* Sn$_{2}$CN$_{4}$ [No. 41]: hybrid DFT (HSE06) calculated lowest direct bandgap 3.023 eV
* TaO (tantalum monoxide) [No. 166]: SOGGA volume per atom 11 Å³/atom; vs expt.: TaO (Fm-3m): volume = 10.50 Å³/atom (diffraction)
* RuYLa$_{2}$Sr [No. 123]: DFT (r2SCAN) cell parameter a 5.617 angstrom, unit-cell edge length c 5.692 angstrom, theoretical density 5.136 g cm⁻³, mean NN distance 3.049 angstrom
* SiO$_{2}$ (silica) [No. 141], constrained to the GeO$_{2}$ lattice: rigid-ion Morse (force field) wavenumber of the lowest-lying optical phonon at the Brillouin zone centre (negative if imaginary) 119.2 1/cm